DFT results

crystal	space group	case	theory	volume per atom [Å^3/atom]	measured
ScAg2O4	I41/a, tetragonal	(001)-plane biaxial strain: +1%	r2SCAN meta-GGA	11.7	-
wurtzite InAs	-	-	HSE06 hybrid DFT	28.4	InAs (F-43m): volume = 27.79 Å³/atom (diffraction)